Calculated properties

[optB88-vdW] monoclinic HfO2: lattice parameter a = 5.132 Å, lattice parameter b = 5.207 Å, lattice parameter c = 5.312 Å, angle β between lattice vectors a and c = 99.43 deg; vs lab value: a = 5.116, b = 5.172, c = 5.295 Å (on the paper's own axes)
[r2SCAN+D4] SeCl4 [C2/c]: lattice parameter a = 16.418 Å, lattice parameter b = 10.009 Å, lattice parameter c = 14.770 Å, angle β between lattice vectors a and c = 116.79 deg
[r2SCANh] CdI2-type MgI2: lattice parameter a = 4.180 Å, lattice parameter c = 7.175 Å; vs lab value: a = 4.14 Å (CdI2 type)
[r2SCAN meta-GGA] LaB4 [P4/mbm]: lattice parameter a = 7.329 Å, lattice parameter c = 4.193 Å; vs lab value: a = 7.324, c = 4.181 Å (UB4 type, powder, 298 K, X-ray diffraction)
[r2SCAN meta-GGA] mullite-type BiMn2O5: lattice parameter a = 7.538 Å, lattice parameter b = 8.557 Å, lattice parameter c = 5.736 Å; vs lab value: a = 7.53, b = 8.528, c = 5.754 Å (orthorhombic Pbam, phase P1 (magnetic ground state), 10 K, synchrotron powder XRD, on the paper's own axes)
[B3LYP] rock salt ThN: lattice parameter a = 5.205 Å; vs lab value: a = 5.159 Å (NaCl type, 298 K, melted, up to 1.2% oxygen impurity, Debye-Scherrer X-ray diffraction)
[AM05] Cs5P5Se12 [P-4]: lattice parameter a = 14.204 Å, lattice parameter c = 7.652 Å; vs lab value: a = 13.968, c = 7.546 Å (292 K, diffraction)
[revPBE] rock salt AgCl [Fm-3m]: lattice parameter a = 5.722 Å; vs lab value: a = 5.549 Å (chlorargyrite, rock salt, 299 K, X-ray diffraction)
[r2SCAN-L] TiS3 [P21/m]: lattice parameter a = 5.039 Å, lattice parameter b = 3.413 Å, lattice parameter c = 9.012 Å, angle β between lattice vectors a and c = 97.53 deg; vs lab value: a = 4.968, b = 3.401, c = 8.81 Å (295 K, powder X-ray diffraction, on the paper's own axes)
[OFR2] MnP-type PtGe [Pnma]: lattice parameter a = 5.753 Å, lattice parameter b = 3.706 Å, lattice parameter c = 6.085 Å; vs lab value: a = 5.75, b = 3.72, c = 6.11 Å (powder, X-ray diffraction, on the paper's own axes)
[RPBE] MnPS3 [C2/m] (remark: it relaxed far from the starting structure): lattice parameter a = 6.153 Å, lattice parameter b = 10.656 Å, lattice parameter c = 8.561 Å, angle β between lattice vectors a and c = 105.22 deg; vs lab value: a = 6.077, b = 10.524, c = 6.796 Å (on the paper's own axes)
[LAK] TlAsS2 [P21/c]: lattice parameter a = 6.379 Å, lattice parameter b = 11.731 Å, lattice parameter c = 12.976 Å, angle β between lattice vectors a and c = 104.91 deg
[r2SCAN+D4] TiMn2 [P63/mmc]: lattice parameter a = 4.965 Å, lattice parameter c = 7.881 Å; vs lab value: a = 4.835, c = 7.933 Å (C14)
[r2SCAN0] NbF5 [C2/m]: lattice parameter a = 9.606 Å, lattice parameter b = 14.416 Å, lattice parameter c = 5.026 Å, angle β between lattice vectors a and c = 97.44 deg; vs lab value: a = 9.627, b = 14.456, c = 5.128 Å (293 K, powder XRD, on the paper's own axes)
[revPBE+D3] LaNiC2 [Amm2]: lattice parameter a = 3.928 Å, lattice parameter b = 4.538 Å, lattice parameter c = 6.080 Å; vs lab value: a = 3.96, b = 4.564, c = 6.203 Å (orthorhombic Amm2, powder XRD, on the paper's own axes)
[RPBE] rock-salt SrS [Fm-3m]: lattice parameter a = 6.136 Å; vs lab value: a = 6.02 Å (cubic)
[r2SCAN+rVV10] NaLuS2 [R-3m]: lattice parameter a = 3.870 Å, lattice parameter c = 19.677 Å; vs lab value: a = 3.891 Å (X-ray diffraction)
[DFT (PBE)] K3Ta2AsSe11 [Cc]: lattice parameter a = 15.221 Å, lattice parameter b = 13.521 Å, lattice parameter c = 10.063 Å, angle β between lattice vectors a and c = 98.80 deg
[vdW-DF2] monoclinic CaSi2O5: lattice parameter a = 6.490 Å, lattice parameter b = 8.573 Å, lattice parameter c = 6.671 Å, angle β between lattice vectors a and c = 113.41 deg; vs lab value: a = 6.342 Å (single crystal, single-crystal X-ray diffraction at room pressure, on the paper's own axes)
[HSEsol] V2C [Pbcn]: lattice parameter a = 4.418 Å, lattice parameter b = 5.719 Å, lattice parameter c = 4.908 Å; vs lab value: a = 4.567, b = 5.744, c = 5.026 Å (diffraction, on the paper's own axes)
[BEEF-vdW] orthorhombic CsPbBr3: lattice parameter a = 8.589 Å, lattice parameter b = 12.052 Å, lattice parameter c = 8.346 Å; vs lab value: a = 5.874 Å (perovskite, on the paper's own axes)
[r2SCAN+D4] blue gold (AuIn2): lattice parameter a = 6.543 Å; vs lab value: a = 6.517 Å (CaF2 type)
[rev-vdW-DF2] B2 NiGa: lattice parameter a = 2.902 Å; vs lab value: a = 2.879 Å (β, CsCl type)
[B3LYP] brucite Mg(OH)2 [P-3m1]: lattice parameter a = 3.168 Å, lattice parameter c = 4.952 Å; vs lab value: a = 3.147, c = 4.769 Å (brucite, 299 K, X-ray diffraction)